Task: estimate the RPBE result for the bcc iron(1 1 0) surface (7.9 Å film).
Answer: magnetic moment per atom 2.41 μB per atom

Q: What does TPSS give for Ba2CoNiO5 [P4/mmm]?
A: The magnetic moment per atom is 0.49 μB per atom.

Task: estimate the PBEsol result for the CoCu(0 0 1) surface [#10] (12.1 Å film).
Answer: magnetic moment per atom 0.81 μB per atom

Q: What does WC give for Rb$_2$OsBr$_6$ [#225]?
A: The magnetic moment per atom is 0.22 μB per atom.

Task: estimate the PBE result for the TaTiO$_4$(0 1 0) surface [#65] (10.2 Å film).
Answer: magnetic moment per atom 0.13 μB per atom

Q: What does PBE give for CrFeCoSi [#216] (remark: doubtful)?
A: The magnetic moment per atom is 0.68 μB per atom.
When CrFeCoSi (alloy, Fm-3m) is measured, the saturation moment per atom is 0.705 μB (saturation magnetization).

Q: What does LDA give for FeNi$_3$B$_2$ [#42] (remark: not the ground state)?
A: The magnetic moment per atom is 0.36 μB per atom.

Q: What does PBE+D3(BJ) give for a nanosheet of VSnS$_4$ [#12] (2 layers)?
A: The magnetic moment per atom is 0.12 μB per atom.

Q: What does r2SCAN give for the γ′-trinickel aluminide(1 1 1) surface (4.1 Å film)?
A: The magnetic moment per atom is 0.33 μB per atom.

Q: What does PBEsol give for the FePt$_2$Ni(1 1 0) surface [#47] (8.6 Å film)?
A: The magnetic moment per atom is 1.09 μB per atom.

Q: What does PBEsol give for PrAg2Si2 [I4/mmm]?
A: The magnetic moment per atom is 0.43 μB per atom.

Task: estimate the RPBE result for the (110) surface of Fe3Sn [Fm-3m] (4.2 Å film).
Answer: magnetic moment per atom 1.81 μB per atom

Q: What does PBE+rVV10L give for a (100)-cut slab of CoPt$_2$Ni$_3$ (about 13 Å thick (on the ordered crystal's own axes))?
A: The magnetic moment per atom is 0.79 μB per atom.

Task: estimate the PBEsol result for MnNi$_2$Ge$_2$ [#63].
Answer: magnetic moment per atom 0.74 μB per atom

Task: estimate the r2SCAN result for the (111) surface of Ni [Fm-3m] (10.0 Å film).
Answer: magnetic moment per atom 0.74 μB per atom

Q: What does PBEsol give for the FeCo$_2$Ni$_3$(1 0 0) surface [#12] (6.0 Å film)?
A: The magnetic moment per atom is 1.36 μB per atom.

Q: What does LDA give for a nanosheet of 1T-chromium ditelluride (2 layers)?
A: The magnetic moment per atom is 0.81 μB per atom.

Task: estimate the optB86b-vdW result for TaTiCo$_6$Al$_4$ [#25].
Answer: magnetic moment per atom 0.23 μB per atom

Task: estimate the optB86b-vdW result for a (110)-cut slab of MnCoAl$_2$ (about 8 Å thick).
Answer: magnetic moment per atom 0.65 μB per atom

Task: estimate the PBE result for the Ni$_2$Cu$_3$(0 0 1) surface [#12] (4.0 Å film).
Answer: magnetic moment per atom 0.17 μB per atom

Task: estimate the AM05 result for SrPbRuFeO$_6$ [#216].
Answer: magnetic moment per atom 0.64 μB per atom

Q: What does LDA give for a (100) film of FeCoNi (about 12 Å thick ({0001} on the underlying hexagonal axes), with Rh for the outermost Co)?
A: The magnetic moment per atom is 0.96 μB per atom.

Task: estimate the r2SCAN result for the L12 Fe$_3$Pt(1 1 1) surface [#221] (4.2 Å film).
Answer: magnetic moment per atom 2.45 μB per atom

Task: estimate the r2SCAN+rVV10 result for Fe$_3$Ni$_2$ [#12].
Answer: magnetic moment per atom 1.95 μB per atom
Experimentally, Fe0.6Ni0.4 (alloy, Fm-3m) has a saturation moment per atom of 1.78 μB (magnetisation).

Task: estimate the PBE result for the (100) surface of VNbO4 [P-421m] (7.1 Å film).
Answer: magnetic moment per atom 0.33 μB per atom

Q: What does r2SCAN give for the TaCo$_2$Cu(11-20) surface [#156] (8.0 Å film)?
A: The magnetic moment per atom is 0.82 μB per atom.

Task: estimate the r2SCAN result for the Fe$_2$AlB$_2$ MAB phase(1 0 0) surface (4.3 Å film).
Answer: magnetic moment per atom 0.77 μB per atom

Task: estimate the PBE result for ordered Mo$_{0.5}$W$_{0.5}$IrO$_4$ [#2].
Answer: magnetic moment per atom 0.14 μB per atom

Q: What does LDA give for the (110) surface of Fe3Si [Fm-3m] (7.8 Å film)?
A: The magnetic moment per atom is 1.35 μB per atom.

Task: estimate the r2SCAN result for PdNi4 [C2/m].
Answer: magnetic moment per atom 0.70 μB per atom

Q: What does PBEsol give for the Tl$_2$VCS(11-20) surface [#187] (5.2 Å film)?
A: The magnetic moment per atom is 0.20 μB per atom.

Task: estimate the HSE06 result for a nanosheet of VSnS$_3$Se [#11] (1 layer).
Answer: magnetic moment per atom 0.17 μB per atom